Calculated properties

monoclinic Ga4Al3In3P4Sb6 (Cm, #8), at 1.5 GPa | HSEsol | theoretical Eg^dir: 0.641 eV
C6N4 (P21/c), +0.8% biaxial strain in the (010) plane | r2SCAN+D3(BJ) | longest center-to-vertex distance in the C coordination polyhedron: 1.418 Å | out-of-plane strain ε⊥ for the (010) orientation: -0.620 %
hexagonal MoAl5 (P6322, #182) | GGA-PBEsol | ΔEf: -0.24 eV/atom
tetragonal RhIn3 (P42/mnm, #136) | r²SCAN | lattice parameter along the a axis: 7.036 Å | c-axis length: 7.196 Å | density: 8.341 g/cm^3 | average nearest-neighbor distance ⟨dNN⟩: 2.662 Å | minimum Rh–neighbor distance d_min: 2.658 Å [lab value: a = 6.983, c = 7.111 Å (single crystal, single-crystal XRD)]
BaNiF6 (R-3m), +4.5% biaxial strain in the (0001) plane | HSE06 | out-of-plane strain ε⊥ for the (0001) orientation: -1.951 %
cubic CoIr3Ga4 (Im-3m, #229) | r²SCAN | cell volume per atom: 13.5 Å³ per atom
monoclinic CdV2Se4 (C2/m, #12) | r²SCAN | density: 6.256 g/cm^3 | average nearest-neighbor distance ⟨dNN⟩: 2.541 Å | lattice parameter along the a axis: 14.40 Å | unit-cell edge length b: 3.477 Å | c-axis length: 6.094 Å | lattice parameter β (conventional cell): 112.7 °
tetragonal Rh3Ni3Ag2Al8 (P4/mmm, #123), in the Rh3Ni3Cu2Al8 lattice | BEEF-vdW | near-Fermi-level density of states (DOS, window half-width ≈ 0.4 eV): 0.406 states/eV per atom
trigonal ZrMoSe2Te2 (P-3m1, #164), in the HfZrSe2Te2 lattice | rev-vdW-DF2 | near-Fermi-level density of states (DOS, window half-width ≈ 0.4 eV): 0.676 states/eV per atom
tetragonal Mg3Ag2P2S (P4/mmm, #123) | LAK (remark: doubtful: it includes the strain energy of another functional's geometry) | ΔEf: -0.47 eV/atom
C5H5Cl3Ti (P21/m), at 0.5 GPa | r2SCAN+D3(BJ) | lattice parameter along the a axis: 6.390 Å | unit-cell edge length b: 10.27 Å | c-axis length: 6.455 Å | density: 1.927 g/cm^3 | average nearest-neighbor distance ⟨dNN⟩: 1.407 Å | shortest center-to-vertex distance in the Ti coordination polyhedron: 2.227 Å [lab value: C5H5Cl3Ti (P21/m): a = 6.589, b = 10.395, c = 6.69 Å (296 K, X-ray diffraction, on the paper's own axes)]
hexagonal Y3IrCuNiAl3 (P-62m, #189) | r²SCAN | lattice parameter along the a axis: 6.930 Å | c-axis length: 8.199 Å | density: 6.449 g/cm^3 | average nearest-neighbor distance ⟨dNN⟩: 2.716 Å
tetragonal CuAuLi8 (I41/a, #88), under biaxial strain of +1% in the (001) plane, other dimensions fixed | optPBE-vdW | theoretical VBM–CBM gap: 0.00 eV
trigonal Pt2Pd3Si4 (P3m1, #156), at 2.5 GPa | HSE06 | theoretical VBM–CBM gap: 0.00 eV
monoclinic YSc6InN8 (C2/m, #12), (001) biaxial strain, ε = +3% | GGA-PBEsol | theoretical Eg^dir: 0.318 eV
Rb2Sn2SbBi (P3m1) | TASK | theoretical VBM–CBM gap: 0.71 eV